Task: estimate the PET-OMAD-S (machine-learned potential) result for Pt ((111) plane strained biaxially by +0.75%).
Answer: V/N 15 A^3/atom
Experiment gives unstrained Pt (Fm-3m) a volume of 15.09 Å³/atom (diffraction).

Q: What does DFT-PBEsol give for monoclinic AlIn₃AsSb₃ [Pm, no. 6]?
A: The V/N is 32 A^3/atom.

Q: What does r2SCAN+SOC give for trigonal GaIn₃NAs₃ [P3m1, no. 156]?
A: The mean density of states in a window of roughly ±0.2 eV centred on E_F is 0.077 states/eV per atom.

Task: estimate the PET-OMat-S+D3(BJ) (machine-learned potential) result for Li2HfCl6 [R-3].
Answer: bulk modulus 19 GPa

Task: estimate the TPSS result for tetragonal MoP [I4₁md, no. 109].
Answer: V/N 14 A^3/atom
When MoP (P-6m2) is measured, the volume is 14.35 Å³/atom (diffraction).

Task: estimate the DFT-HSE06 result for monoclinic Zn₄BeSe₂Te₃ [Cm, no. 8] (at 2 GPa).
Answer: computed direct band gap 2.235 eV

Q: What does DFT-HSE06 give for cubic InPdTiMg [F-43m, no. 216]?
A: The mean density of states in a window of roughly ±0.2 eV centred on E_F is 0.405 states/eV per atom, the mean carrier speed at the Fermi energy is 5.076 10⁵ m/s, the polycrystalline shear modulus in the Voigt-Reuss-Hill approximation is 29.78 GPa, the Young's modulus (Voigt–Reuss–Hill average) is 81.50 GPa, the elastic stiffness constant C11 is 117.7 GPa and the elastic stiffness constant C12 is 95.95 GPa.

Task: estimate the DFT-PBEsol result for trigonal Al₅Ni [P-3m1, no. 164].
Answer: V/N 15 A^3/atom

Task: estimate the PET-OMAD-S (machine-learned potential) result for tetragonal K₄TeSe [P4/mmm, no. 123].
Answer: V/N 40 A^3/atom

Q: What does DFT-HSE06 give for FeIr7 [Fm-3m] (at 5 GPa) (remark: not the ground state)?
A: The computed band gap is 0.0 eV.

Q: What does DFT-PBEsol give for tetragonal InAu₂Ni [P4/mmm, no. 123]?
A: The formation energy per atom is -0.1 eV/atom.

Task: estimate the DFT-PBEsol result for Zr3PtAl3Si2 [P-62m].
Answer: V/N 17 A^3/atom

Q: What does MACE-MPA-0 (machine-learned potential) give for trigonal Al₃GaN₂P₂ [P3m1, no. 156] ((0001) plane strained biaxially by +4.5%)?
A: The V/N is 16 A^3/atom.

Task: estimate the SevenNet-0+D3(BJ) (machine-learned potential) result for ZrTeHCl [R3m].
Answer: bulk modulus 36 GPa

Q: What does DFT-HSE06 give for hexagonal Rh₃YB₂ [P6/mmm, no. 191]?
A: The formation energy per atom is -0.9 eV/atom.

Q: What does DFT-r2SCAN give for trigonal Hg₃SSe₂ [P3m1, no. 156] (-2.4% strain along the [11-20] axis, no transverse cell relaxation) (remark: without LO-TO splitting)?
A: The ω_max(Γ) is 275 1/cm.

Task: estimate the RPA@r2SCAN result for corundum-type Mn₂O₃.
Answer: formation energy per atom -1.9 eV/atom
In experiments on Mn2O3 (phase not stated), the formation enthalpy is -971 kJ/mol, or -2.01 eV/atom (298 K).

Task: estimate the DFT-r2SCAN result for rhombohedral Pt₂Zr₂GeSi [R3m, no. 160].
Answer: static k value 19

Q: What does r2SCAN+rVV10 give for orthorhombic NiTi [Pnma, no. 62]?
A: The formation energy per atom is -0.4 eV/atom.
Measurements on NiTi (phase not stated) find a formation enthalpy of -67.8 kJ/mol (298 K).

Task: estimate the rMS-RPBEl result for tetragonal NiCuCaP₂ [I-4m2, no. 119].
Answer: computed band gap 0.0 eV

Task: estimate the DFT (LDA) result for monoclinic PbSnGe₁₀ [Cm, no. 8].
Answer: mean density of states in a window of roughly ±0.4 eV centred on E_F 0.108 states/eV per atom

Q: What does DFT-r2SCAN give for trigonal Ru₉W₂Mo [P-3m1, no. 164]?
A: The mass density is 13.52 g/cc, the mean nearest-neighbour (NN) spacing is 2.708 Å, the unit cell dimension a is 5.417 Å, the c lattice constant is 6.638 Å and the mean distance between the tungsten site and the 12 closest atoms is 2.709 Å.

Q: What does WC give for tetragonal Al₂Ru₂La [I4/mmm, no. 139]?
A: The mean density of states in a window of roughly ±0.2 eV centred on E_F is 0.552 states/eV per atom.

Q: What does SevenNet-l3i5 (machine-learned potential) give for trigonal In₂CuAgNi₂ [P3m1, no. 156]?
A: The V/N is 16 A^3/atom.

Q: What does DFT-HSE06 give for monoclinic TeO₂ [C2, no. 5] ((100) plane strained biaxially by +3%)?
A: The computed direct band gap is 4.298 eV.
When unstrained TeO2 (alpha-TeO2 (paratellurite), P41212) is measured, the smallest direct gap is 3.79 eV (powder, diffuse reflectance spectroscopy).

Q: What does DFT-HSE06 give for Hg3SnSeTe3 [P4/mmm]?
A: The mean density of states in a window of roughly ±0.2 eV centred on E_F is 0.291 states/eV per atom.

Q: What does DFT-PBEsol give for rhombohedral RhLiNa₂Cl₆ [R3, no. 146]?
A: The computed direct band gap is 1.967 eV.

Q: What does DFT-PBEsol give for cubic Cu₂P [Fm-3m, no. 225]?
A: The mean density of states in a window of roughly ±0.4 eV centred on E_F is 0.389 states/eV per atom.

Task: estimate the PET-OMat-S (machine-learned potential) result for Mo2VC2 [R-3m].
Answer: lowest ω_opt(Γ) (< 0 if imaginary) 107.5 1/cm

Q: What does DFT-HSE06 give for InAlBP3 [Cm] (+1.2% uniaxial strain along [010])?
A: The computed direct band gap is 1.453 eV.

Task: estimate the MACE-MPA-0 (machine-learned potential) result for trigonal Zn₃Hg₃S₂Te₄ [P3m1, no. 156].
Answer: formation energy per atom -0.3 eV/atom

Q: What does DFT-r2SCAN give for V5Zn [Cmmm]?
A: The lowest ω_opt(Γ) (< 0 if imaginary) is 131.8 1/cm.